At the r2SCAN+rVV10 level, SrSb2S4 [Cc] shows an electron density of states mass of 2.2 m_e, an effective density of conduction states at 300 K of 8.4e+19 per cm³, a distance to the next conduction band of 0.30 eV, a hole mass of 1.1 m_e, a hole density of states mass of 2.2 m_e and an effective density of valence states at 300 K of 8e+19 per cm³.
At the r2SCAN level, BaMg2Ag [R3m] shows a mean Bader charge (Ba) of 1.11 e, a mean Bader charge (Mg) of 0.84 e and a mean Bader charge (Ag) of -2.80 e.
At the r2SCAN level, CoRhAl2 [P4/mmm] shows a mean spins with what they induce (Co) of 0.63 μB.
At the r2SCAN level, La4Zr3O12 [P-1] shows a mean Bader basin volume (La) of 18.4 Å³, a mean Bader basin volume (Zr) of 10.7 Å³ and a mean Bader basin volume (O) of 14.6 Å³.
According to r2SCAN+rVV10, Sr2BiSe4 [Pbam] has an electrons per atom (filled shells, Bi 6s) of 1.9, a band centre from the Fermi level (filled shells, Bi 6s) of -10.46 eV, an electrons per atom (filled shells, Bi 6p) of 2.3, an electrons per atom (filled shells, Se 4p) of 5.0 and a band centre from the Fermi level (filled shells, Se 4p) of -1.75 eV.
According to HSE06, RbVBr3 [P-3c1] has a sizes of the largest moments within atomic spheres (V) of 2.54 μB. When RbVBr3 (P63cm) is measured, the ordered moment is 1.53 μB (for V, neutron diffraction).
According to r2SCAN+rVV10, La3CoBi [Pnma] has an electrons per atom (filled shells, Bi 6s) of 1.6, a band centre from the Fermi level (filled shells, Bi 6s) of -10.73 eV, an electrons per atom (filled shells, Bi 6p) of 3.7 and a band centre from the Fermi level (filled shells, Bi 6p) of -2.30 eV.
According to r2SCAN, Ru2NbAl [P4/mmm] has a unscreened plasma energy of free electrons of 2.83 eV, a least unscreened plasma energy over polarisations of 2.35 eV, a lowest plasmon of 16.62 eV, an interband onset of 0.35 eV, a sunlight absorbed by an opaque piece of 45 % and a daylight through a 10 nm film of 12 %.